First-principles data

Sn2GeSiO8 in #5, (001) in-plane biaxial strain of -1% / MACE-MPA-0+D3(BJ) (machine-learned potential) / volume: 15.9 Å³ per atom
Pd5NiSi3 in Amm2 / MACE-MPA-0 (machine-learned potential) / volume: 14.0 Å³ per atom
TaSiCSn in #25, under 2.5 GPa pressure / DFT (r2SCAN) / volume: 16.6 Å³ per atom
InAlAsP in P3m1 / DFT (PBE) / volume: 24.9 Å³ per atom
Ga2AsBi in #156, -1% [1-100] uniaxial strain / DFT (PBE) / volume: 28.3 Å³ per atom
B2 RbI, (001) in-plane biaxial strain of -1% / DFT (r2SCAN) / volume: 42.7 Å³ per atom; vs experiment: unstrained RbI (Fm-3m): volume 49.47 Å³/atom (diffraction)
FePtPdNi in #47 / PET-OMat-S (machine-learned potential) / volume: 13.6 Å³ per atom
bcc Fe in #229 / DFT (PBE) / volume: 11.5 Å³ per atom; vs experiment: volume 11.77 Å³/atom (300 K, diffraction)
W2Se3S in #8, (001) in-plane biaxial strain of +1.6% / GFN1-xTB (tight binding) / volume: 18.7 Å³ per atom
HgZn2Sn3P6 in #115 / PET-MAD-S 1.6 (machine-learned potential) / volume: 23.6 Å³ per atom
Pb2TeS in #123, under 1 GPa pressure / DFT (PBEsol) / volume: 29.2 Å³ per atom
B27 TiSi / MACE-MPA-0 (machine-learned potential) / volume: 14.7 Å³ per atom
ScTiO3 in R-3c / DFT (PBE) / volume: 11.1 Å³ per atom
epsilon-ZrH2 in I4/mmm / DFT (r2SCAN) / volume: 9.1 Å³ per atom; vs experiment: volume 9.13 Å³/atom (diffraction)
MgTe in #194, under 4 GPa pressure / PET-OMAD-S (machine-learned potential) / volume: 28.6 Å³ per atom; vs experiment: MgTe (P63mc) at ambient pressure: volume 33.00 Å³/atom (diffraction)
6H-SiC, initial structure: P63mc, variant 2 / PBE+D3(BJ) / volume: 10.4 Å³ per atom; vs experiment: volume 10.36 Å³/atom (6-layer polytype, diffraction)
alpha-Sn in #227 / GFN1-xTB (tight binding) / volume: 34.4 Å³ per atom; vs experiment: volume 34.19 Å³/atom (diffraction)
Cu6CrMn2F18 in #164 / PBE+U / volume: 12.6 Å³ per atom
PbZnS2 in #187 / vdW-DF-cx / volume: 27.3 Å³ per atom
Ga2AlN2P in #156, (0001) in-plane biaxial strain of -1.5% / PET-MAD-S 1.6 (machine-learned potential) / volume: 13.4 Å³ per atom
La4Mn3RuSi4 in #25 / DFT (PBEsol) / volume: 20.0 Å³ per atom
MnAl2O4 spinel in Fd-3m / DFT (PBE) / volume: 10.1 Å³ per atom
Ca3PF3 in #221 / DFT (PBEsol) / volume: 20.4 Å³ per atom
KCa4AsO3 in P-6m2, -3% biaxial strain in the (10-10) plane / DFT (PBE) / volume: 23.6 Å³ per atom